{"compound": "CO2", "space_group": "Pbcn", "system": "-0.75% isotropic strain within the (100) plane", "method": "PET-MAD-S 1.6+D3(BJ) (machine-learned potential)", "remark": "without LO-TO splitting", "highest zone-center phonon [cm⁻¹]": 2320, "measured": "CO2 (alpha-CO2 (cubic), Pa-3): highest zone-centre phonon = 2344 cm⁻¹ (film, 65 K, infrared transmission spectroscopy)"}
{"compound": "Ag2HgSiSe4", "space_group": "Pmn21", "method": "PET-OMAD-S (machine-learned potential)", "formation energy [eV per atom]": -0.24}